Pt2AgIrCu4Al12 (space group Cm)
functional: SevenNet-l3i5 (machine-learned potential)
shear modulus (VRH average): 25.90 GPa
E_Hill: 72.15 GPa
maximum zone-centre phonon frequency ω_max of the modelled cell: 370.7 1/cm
mixing enthalpy with respect to P3m1 PtAgCu2Al6 and P3m1 PtIrCu2Al6: -5.655 meV/atom
Poisson's ratio (Voigt–Reuss–Hill average): 0.393
longitudinal acoustic velocity (polycrystalline average): 4.695 km s⁻¹

SrCuO4 (space group P-1), (001) surface, 12.2 Å film
functional: PBEsol+DMFT
maximum dynamically screened moment of a d shell in the paramagnetic state: 0.018 μB
instantaneous d-shell moment (maximum over sites): 0.817 μB
quasiparticle mass enhancement: 1.010

Ni3CoMo2Si6 (space group Pm)
functional: MACE-MPA-0 (machine-learned potential)
compression modulus: 176 GPa

Sn2Pd9Hf (space group P4/mmm), arsenic atom occupying a tin lattice site (As_{Sn}), 1 in 4
functional: GGA-PBEsol
average DOS within approximately ±0.4 eV of the Fermi level: 0.321 states/eV per atom

GaZnTiZr (space group I-4m2), (100) surface, 4.1 Å film
functional: r²SCAN+D3(BJ)-ATM
work function: 3.75 eV

Ru2GeSi (space group Fm-3m), neutral vacancy on the silicon sublattice (V_{Si}), 32-atom cell
functional: OFR2
average DOS within approximately ±0.4 eV of the Fermi level: 0.326 states/eV per atom

Te4BiAs3Cl4 (space group Cm)
functional: HSE06+D3
atomic volume: 28.7 Å3/atom

WP2 (space group Cmc21)
functional: r²SCAN
atomic volume: 14.8 Å3/atom
experimental value: volume 14.64 Å³/atom (diffraction)

K2HF (space group R-3m), neutral vacancy on the hydrogen sublattice (V_{H}), 52-atom cell
functional: r²SCAN
total spin magnetic moment of the cell: 1 μB
largest local spin magnetic moment μ_spin: 0.018 μB

ZnPt3Ti2 (space group C2/m)
functional: r²SCAN
a-axis lattice constant: 8.564 Å
unit-cell parameter b: 3.955 Å
c-axis lattice parameter: 10.99 Å
D_calc: 13.84 g/cm3
mean NN distance: 2.723 Å
lattice angle β of the conventional cell: 105.8 degrees

Fe3C-type Pt3Si, aluminum atom occupying a silicon lattice site (Al_{Si}), 1 in 8
functional: GGA-PBEsol
ΔE_sub: -0.50 eV

InAl2P2As (space group P63mc)
functional: GGA-PBEsol
atomic volume: 22.8 Å3/atom

Nb5S2 (space group P-1), neutral carbon interstitial (C_{i}), 28-atom cell
functional: r²SCAN+D3(BJ)
average DOS within approximately ±0.4 eV of the Fermi level: 0.646 states/eV per atom

Ti3Hf2Ge4 (space group P21/c), (010) surface, 10.3 Å film
functional: GGA-PBEsol
work function: 3.49 eV

AlCa3Na3Sb4 (space group P63mc), neutral hydrogen interstitial (H_{i}), 44-atom cell, from the pure elements
functional: MACE-MPA-0 (machine-learned potential)
defect formation energy: 0.56 eV

IrKS2 (space group R3m), arsenic atom occupying a sulfur lattice site (As_{S}) (site 1 of 2), 1 in 14
functional: r²SCAN
ΔE_sub: 1.58 eV

AgF (space group P63/mmc)
functional: vdW-DF3-opt1
remark: doubtful: it includes the strain energy of another functional's geometry
ΔE_f: -0.98 eV/atom
experimental value: AgF (fluorargyrite): formation enthalpy -48.9 kcal/mol (298 K)

L12 Pt3Ti (space group Pm-3m), gold atom occupying a titanium lattice site (Au_{Ti}), 25% Au
functional: DFT-LDA
average DOS within approximately ±0.4 eV of the Fermi level: 0.606 states/eV per atom

Au4In3Sn3 (space group P3m1)
functional: r²SCAN+SOC
average DOS within approximately ±0.4 eV of the Fermi level: 0.347 states/eV per atom

AlCr2 (space group P-3m1), (10-10) surface, 7.0 Å film
functional: r²SCAN
work function: 3.88 eV

AgAuPdSc (space group I-4m2), (100) surface, 8.0 Å film
functional: DFT-LDA
remark: doubtful: it includes the strain energy of another functional's geometry
surface energy: 1.94 J m-2

Y3CaSi8 (space group P-4m2), neutral vacancy on the silicon sublattice (V_{Si}) (site 3 of 4), 24-atom cell, from the pure elements
functional: HSE
remark: doubtful: it includes the strain energy of another functional's geometry
defect formation energy: -0.58 eV

PtCoCa2N (space group P4/mmm), neutral cobalt-on-platinum antisite defect (Co_{Pt}), 30-atom cell
functional: r²SCAN
remark: doubtful: the cells may be in different spin or electronic states, so their differences needn't come from the stated change
average DOS within approximately ±0.4 eV of the Fermi level: 0.356 states/eV per atom

VNbCSn (space group P-3m1), neutral hydrogen interstitial (H_{i}), 32-atom cell, from the pure elements
functional: r²SCAN
defect formation energy: 0.81 eV